First-principles data

compound & symmetry & theory & result & expt. \\
\hline
monoclinic CrSbF$_{8}$ & No. 12 & r2SCAN+U & crystal density 3.52 g/cm3; E$_{compound}$ − E$_{competing}$ phases 0 meV per atom & - \\
trigonal CsVMoCl6 & P3m1, trigonal & r2SCAN+U+rVV10 & total magnetic moment per atom 0.00 μB per atom & - \\
cubic K$_{2}$NaInH$_{6}$ & No. 225 & r2SCANh & mean atomic volume 14.7 Å³/atom & - \\
cubic Sr$_{2}$ZrTiO$_{6}$ & No. 225 & r2SCANh & computed band gap E$_{g}$ 3.79 eV & - \\
orthorhombic LaTeI & No. 59 & HSE06 & computed direct gap E$_{g}$^dir 2.58 eV; computed fundamental gap including spin–orbit effects 2.31 eV & - \\
trigonal CaNi$_{3}$P$_{2}$ & No. 164 & r2SCAN & total magnetic moment per atom 0.00 μB per atom & - \\
orthorhombic Ca$_{2}$BiO$_{2}$(AsO$_{4}$) & No. 36 & r2SCAN & crystal density 5.20 g/cm3; E$_{compound}$ − E$_{competing}$ phases -43 meV per atom; crystal binding energy relative to isolated atoms 4.94 eV per atom & - \\
orthorhombic NbVB$_{3}$ & No. 63 & r2SCAN & total magnetic moment per atom 0.00 μB per atom & - \\
rhombohedral TlFeCl$_{4}$ & No. 146 & r2SCAN+U+rVV10 & largest local moment 3.97 μB; saturation magnetisation μ_0M_s 0.00 T; energetic preference for ferromagnetism over the lowest-lying alternative ordering -112 meV per magnetic atom & - \\
orthorhombic PH$_{2}$Cl & No. 36 & r2SCAN+D4 & crystal density 1.61 g/cm3; E$_{compound}$ − E$_{competing}$ phases 103 meV per atom & - \\
SbAs & P213 & r2SCAN+rVV10 & mean atomic volume 28.1 Å³/atom & SbAs (R-3m): volume = 25.35 Å³/atom (diffraction) \\
KAlSe2 & I-42d & r2SCAN+rVV10 & E$_{f}$ -1.29 eV per atom & - \\
CaPtO3 & P6322 & HSE06 & computed band gap E$_{g}$ 3.86 eV & - \\
monoclinic Lu$_{3}$Co$_{2}$Ir$_{5}$B$_{2}$ & No. 8 & r2SCAN & largest local moment 2.05 μB; saturation magnetisation μ_0M_s 0.24 T; magnitude of the spin polarization at the Fermi level 45 %; energetic preference for ferromagnetism over the lowest-lying alternative ordering 11 meV per magnetic atom & - \\
tetragonal LiTlO$_{2}$ & No. 141 & HSE06 & computed direct gap E$_{g}$^dir 2.51 eV & - \\
monoclinic B$_{4}$O$_{5}$S & No. 5 & PBE & E$_{f}$ -2.06 eV per atom & - \\